Simulation summary

Calculations on Ca$_3$In (space group No. 225) with GGA-PBEsol yield an atomic volume of 31.2 Å³/atom.
With GFN1-xTB (tight binding), we obtain for fcc Ti an atomic volume of 18.3 Å³/atom. In the lab, Ti (P63/mmc) shows a volume of 17.66 Å³/atom (diffraction).
With GGA-PBEsol, we obtain for ScAg2 (space group I4/mmm) an atomic volume of 18.1 Å³/atom.
With GFN1-xTB (tight binding), we obtain for Ga$_3$AlN$_4$ (space group No. 156) (+2% strain applied along the [0001] axis) an atomic volume of 13.0 Å³/atom.